SrFe2ZrO6 [P4/mmm] was studied in r2SCAN, where its electronic density of states near the Fermi level (within about 0.2 eV) equals 0.354 states/eV per atom, its spin polarization near E_F equals -48.82 % and its maximum local spin moment equals 2.402 μB. Within LDA (VWN), NiSi2 [Fm-3m] (-2.4% uniaxial strain along [001]) is found to have an electronic density of states near the Fermi level (within about 0.2 eV) of 0.289 states/eV per atom and an average electron speed at the Fermi level of 6.595 10⁵ m/s. Co [Fm-3m] was studied in r2SCAN, where its electronic density of states near the Fermi level (within about 0.2 eV) equals 0.654 states/eV per atom, its average electron speed at the Fermi level equals 5.520 10⁵ m/s, its spin polarization near E_F equals -61.83 % and its maximum local spin moment equals 1.980 μB. Experimentally, Co (cubic close-packed (fcc), nanocrystalline, Fm-3m) has an ordered moment of 1.8 μB (film, 21.6 nm, for Co, 300 K, SQUID magnetometry). Within r2SCAN, ordered NiSi0.25Ge0.75 [I4mm] is found to have an electronic density of states near the Fermi level (within about 0.2 eV) of 0.300 states/eV per atom. Within PBEsol, LaLi2 [P6/mmm] is found to have an electronic density of states near the Fermi level (within about 0.2 eV) of 0.986 states/eV per atom and an average electron speed at the Fermi level of 3.688 10⁵ m/s. CuCo2InO4 [C2/m] ((001) in-plane biaxial strain of -1%) was studied in PBEsol, where its electronic density of states near the Fermi level (within about 0.2 eV) equals 0.382 states/eV per atom, its elastic strain energy equals 1.885 meV per atom and its mean biaxial stress (tension positive) equals -2.869 GPa. Within LDA, NbWCN [Pmm2] (+2.25% shear deformation between [001] and [010]) is found to have an electronic density of states near the Fermi level (within about 0.2 eV) of 0.120 states/eV per atom. Within PBEsol, VW2CN2 [Cm] ((010) in-plane biaxial strain of -1.5%) is found to have an electronic density of states near the Fermi level (within about 0.2 eV) of 0.323 states/eV per atom, an elastic strain energy of 13.22 meV per atom and a mean biaxial stress (tension positive) of -14.41 GPa. ZrNbTa2Si4 [Pmmm] (at 6 gigapascals) was studied in PBEsol, where its electronic density of states near the Fermi level (within about 0.2 eV) equals 0.457 states/eV per atom. Within PBEsol, FeCoNi [P3m1] (remark: doubtful) is found to have an electronic density of states near the Fermi level (within about 0.2 eV) of 1.271 states/eV per atom, a spin polarization near E_F of -60.63 % and a maximum local spin moment of 2.306 μB. Within revTPSS, IrPt2NiSi4 [Pm] is found to have an electronic density of states near the Fermi level (within about 0.2 eV) of 0.248 states/eV per atom. Ni2PAsSe6 [Cm] was studied in LDA, where its electronic density of states near the Fermi level (within about 0.2 eV) equals 0.663 states/eV per atom. Within rev-vdW-DF2, Cu2SeBr2 [Pmmm] (with the lattice vectors of Cu2SBr2) is found to have an electronic density of states near the Fermi level (within about 0.2 eV) of 0.807 states/eV per atom. Cd4S2SeTe [C2/m] was studied in PBEsol, where its electronic density of states near the Fermi level (within about 0.2 eV) equals 0.171 states/eV per atom. Within PBEsol, rutile niobium dioxide is found to have an electronic density of states near the Fermi level (within about 0.2 eV) of 0.507 states/eV per atom. SrMnSi2 [I4/mmm] (at 2 gigapascals) was studied in SCAN (remark: doubtful), where its electronic density of states near the Fermi level (within about 0.2 eV) equals 0.578 states/eV per atom.